DFT results

LDA predicts that magnesia in P42/mnm (using the ZnO cell parameters) (remark: without LO-TO splitting) has a top zone-centre optical mode of 632 cm^-1. As measured, unstrained MgO (rocksalt, Fm-3m) has a highest zone-centre phonon of 396 cm⁻¹ (single crystal, 300 K, infrared spectroscopic ellipsometry).

PBE predicts that Al2AsSb in R3m (+1.6% biaxial strain in the (0001) plane) (remark: without LO-TO splitting) has a top zone-centre optical mode of 341 cm^-1.

PET-OMAD-S (machine-learned potential) gives SnSi7 in P-43m ((001)-plane biaxial strain: +1%, cell clamped out of plane) (remark: without LO-TO splitting) a top zone-centre optical mode of 466 cm^-1.

MEAM (force field) gives hcp cobalt metal in P63/mmc (+1.2% (0001) biaxial strain) (remark: without LO-TO splitting) a top zone-centre optical mode of 269 cm^-1.

SevenNet-0 (machine-learned potential) gives ScHfC2 in R-3m (remark: without LO-TO splitting) a top zone-centre optical mode of 749 cm^-1.

PBE+D3(BJ) predicts that 2H-tungsten(IV) selenide (+4.5% [1-100]/[0001] shear strain) (remark: without LO-TO splitting) has a top zone-centre optical mode of 306 cm^-1. In the lab, unstrained WSe2 (P63/mmc) shows a highest zone-centre phonon of 310 cm⁻¹ (resonant Raman scattering).

MACE-MPA-0 (machine-learned potential) predicts that Pb3HfNb2O9 in Cmmm (remark: without LO-TO splitting) has a top zone-centre optical mode of 635 cm^-1.

PET-OMat-S (machine-learned potential) predicts that MnFe2 in Fmmm (remark: without LO-TO splitting) has a top zone-centre optical mode of 279 cm^-1.

LDA gives a two-dimensional structure of molybdenum(IV) sulfide (uniaxial ΔL/L_0 = -0.8% along the in-plane direction orthogonal to a shortest lattice vector) (remark: without LO-TO splitting) a top zone-centre optical mode of 480 cm^-1.

PET-MAD-S 1.6 (machine-learned potential) gives B3NAsSb in P3m1 (remark: without LO-TO splitting) a top zone-centre optical mode of 1177 cm^-1.

MACE-MPA-0 (machine-learned potential) gives La2BiAlO6 in P4/mmm (remark: without LO-TO splitting) a top zone-centre optical mode of 761 cm^-1.

SevenNet-l3i5 (machine-learned potential) predicts that HfZrGe2O8 in C222 (remark: without LO-TO splitting) has a top zone-centre optical mode of 826 cm^-1.

PET-OMat-S (machine-learned potential) gives SiGe in P3m1 (uniaxial strain ∥ [11-20]: +2.4%) (remark: without LO-TO splitting) a top zone-centre optical mode of 462 cm^-1. Experiment gives Si0.5Ge0.5 (diamond-type random alloy, Fd-3m) a highest zone-centre phonon of 490 cm⁻¹ (film, 300 K, Raman scattering).

PBE gives Li2NbBiO6 in R-3 (remark: without LO-TO splitting) a top zone-centre optical mode of 721 cm^-1.

PBE predicts that Sn2GeSi5 in Cm (remark: without LO-TO splitting) has a top zone-centre optical mode of 429 cm^-1.

PET-OMat-S (machine-learned potential) predicts that Ir2Pd2GeSi in P3m1 (remark: without LO-TO splitting) has a top zone-centre optical mode of 334 cm^-1.